Calculated properties

With PET-MAD-S 1.6 (machine-learned potential), we obtain for Ba3SrNb2O9 in P-3m1 (+3% biaxial strain in the (0001) plane) an elastic strain energy of 15.01 meV atom⁻¹ and an average of the two in-plane principal stresses (tension taken as positive) of 5.109 GPa.
With GGA-PBE, we obtain for W3MoO12 in P4mm, tetragonal (+1.6% isotropic strain within the (001) plane) a cell length a of 5.434 Å, a unit-cell edge length c of 7.921 Å, a crystal density of 5.959 g/cm^3, a mean nearest-neighbor separation of 1.848 Å, a shortest W nearest-neighbour distance of 1.759 Å and a longest W–neighbour distance in the first coordination sphere of 1.938 Å.
Calculations on Bi3SbSeTe5 in Cm with GGA-PBEsol yield an enthalpy of formation of -0.23 eV atom⁻¹.
Calculations on CuSn in P63/mmc, hexagonal (constrained to the AuSn lattice) with GGA-PBE yield a near-Fermi-level density of states (DOS, window half-width ≈ 0.2 eV) of 0.428 states/eV per atom and an average band velocity magnitude at EF of 9.873 10⁵ m/s.
With GGA-PBEsol, we obtain for InGaAlN3 in P3m1 a computed lowest direct band-gap energy E_dir of 0.500 eV.
Calculations on Si-II with GFN1-xTB (tight binding) yield a mean atomic volume of 16.8 Å³ per atom. Experiment gives Si (Fd-3m) a volume of 20.02 Å³/atom (diffraction).
With GGA-PBEsol, we obtain for WMoN2 in P-3m1 (-1% biaxial strain in the (11-20) plane) a mean atomic volume of 9.7 Å³ per atom.
With r²SCAN, we obtain for a two-dimensional crystal of HfSTe (strained +2.4% along both in-plane axes) (remark: doubtful) an E_vac − E_VBM of 5.21 eV.
With r²SCAN, we obtain for CdHgTe2 in P3m1 a mean atomic volume of 35.4 Å³ per atom.
With GGA-PBE, we obtain for SrNiOTe in Cmcm, orthorhombic a mean atomic volume of 23.3 Å³ per atom.
Calculations on ReSSe in R3m, rhombohedral with PBE+D3(BJ) yield an enthalpy of formation of -0.26 eV atom⁻¹.
Calculations on SrSc2PbO6 in R32 with GGA-PBE yield an enthalpy of formation of -2.54 eV atom⁻¹.